When Sn3SiC4 (P-43m) is calculated with AM05 (remark: doubtful: it includes the strain energy of another functional's geometry), the excess enthalpy over a mechanical mixture of F-43m SiC and F-43m SnC is 62.34 meV/atom.
We ran PW91 on Sn substituting for Al in V2AlC MAX phase (P63/mmc) (1 in 8) (remark: doubtful: it includes the strain energy of another functional's geometry) and found that its substitutional energy is 0.77 eV.
When Ni at the Cu position (NiCu) (9-fold site) in cuprostibite (Cu2Sb) (1 out of 16) is calculated with DFT (PBEsol), the near-Fermi-level density of states (DOS, window half-width ≈ 0.4 eV) is 0.321 states/eV per atom.
We ran DFT (r2SCAN) on Bi at the Sn position (BiSn) in SnSi3 (C2/m, No. 12) (1 out of 8) (remark: doubtful: it includes the strain energy of another functional's geometry) and found that its substitutional energy is 0.87 eV.
When the (010) surface plane of NiCo5Fe6 (Cmmm, No. 65) (d_slab = 17.8 Å) is calculated with DFT (r2SCAN), the E_vac − E_F is 4.87 eV.
We ran DFT (PBEsol) on the (10-10) surface plane of VN (P63/mmc, No. 194) (d_slab = 9.5 Å) (remark: doubtful: it includes the strain energy of another functional's geometry) and found that its γ_surf is 2.35 J m-2.
We ran DFT (LDA) on the (001) surface plane of CuAl2 (P2/m, No. 10) (d_slab = 6.5 Å) and found that its E_vac − E_F is 4.52 eV.
We ran rigid-ion Morse (force field) on Sn3SiGe2O12 (P2, No. 3) and found that its V/N is 18.5 Å³ per atom.
When a neutral In-on-Ga antisite in In3GaP4 (Cm) (32-atom cell, from the pure elements) is calculated with MACE-MPA-0+D3(BJ) (machine-learned potential), the formation energy is 0.34 eV.
When an isolated sheet of BN (P-6m2, No. 187) (layer count 4) is calculated with rVV10 (remark: doubtful), the valence band maximum below the vacuum level is 5.90 eV.
When the neutral O vacancy (VO) in Sn2RbKO3 (R-3m, No. 166) (28 atoms per supercell) is calculated with DFT (PBEsol), the average outward displacement of the defect's nearest neighbors is -0.294 angstrom and the maximum displacement of a host atom from its unrelaxed position is 0.294 angstrom.
We ran DFT (PBE) on the (11-20) surface of InGaZnO4 (R3m) (8.3 Å film) and found that its electron affinity (EA) is 4.69 eV.
When WGeSn (C2/m, No. 12) is calculated with DFT (PBE), the near-Fermi-level density of states (DOS, window half-width ≈ 0.2 eV) is 0.338 states/eV per atom.
When the (0001) surface plane of W4Ti (R-3m, No. 166) (d_slab = 4.6 Å) is calculated with DFT (PBEsol), the near-Fermi-level density of states (DOS, window half-width ≈ 0.2 eV) is 1.342 states/eV per atom.
We ran MACE-MPA-0 (machine-learned potential) on the neutral Mo vacancy (VMo) in Mo3C2P (R32, No. 155) (24-atom supercell, elemental reference states) and found that its formation energy is 2.73 eV.
When the (11-20) surface plane of Ca2NBr (R-3m, No. 166) (d_slab = 5.5 Å) is calculated with PBE+D3, the theoretical energy gap is 0.64 eV.
When the neutral Cs vacancy (VCs) in GaCsS2-mC16 (C2/c, No. 15) (32 atoms per supercell) is calculated with DFT (r2SCAN), the average outward displacement of the defect's nearest neighbors is 0.017 angstrom and the maximum displacement of a host atom from its unrelaxed position is 0.307 angstrom.
We ran DFT (r2SCAN) on the (100) surface of Ga5PAs2Sb2 (Imm2) (6.3 Å film) and found that its electron affinity (EA) is 4.61 eV.
When the (10-10) surface of ScAlN2 (R-3m) (3.5 Å film) is calculated with DFT (PBEsol), the electron affinity (EA) is 2.76 eV.
We ran DFT (PBE) on the (100) surface of K2PtH4 (I4/mmm) (11.3 Å film) (remark: doubtful: it includes the strain energy of another functional's geometry) and found that its γ_surf is 0.27 J m-2.
When B at the C position (BC) (site 1 of 3) in Ta5ZrC6 (P-3m1, No. 164) (1 out of 24) is calculated with DFT (PBEsol), the near-Fermi-level density of states (DOS, window half-width ≈ 0.4 eV) is 0.289 states/eV per atom.
When Cd at the Pd position (CdPd) in Pd2LaAs2 (I4/mmm, No. 139) (1 out of 10) is calculated with DFT (PBEsol), the near-Fermi-level density of states (DOS, window half-width ≈ 0.4 eV) is 0.392 states/eV per atom.
We ran DFT (LDA) on CsI (Fm-3m) and found that its V/N is 51.8 Å³ per atom. As measured, CsI (Pm-3m) has a volume of 47.62 Å³/atom (diffraction).
We ran DFT (PBEsol) on RuNbTi4C3N3 (Pm, No. 6) and found that its volumetric mass density is 6.496 g/cc, its average nearest-neighbor distance ⟨d_NN⟩ is 2.091 angstrom, its cell length a is 5.197 angstrom, its cell length b is 3.037 angstrom, its lattice parameter c is 7.507 angstrom and its β angle of the conventional unit cell is 90.17 degrees.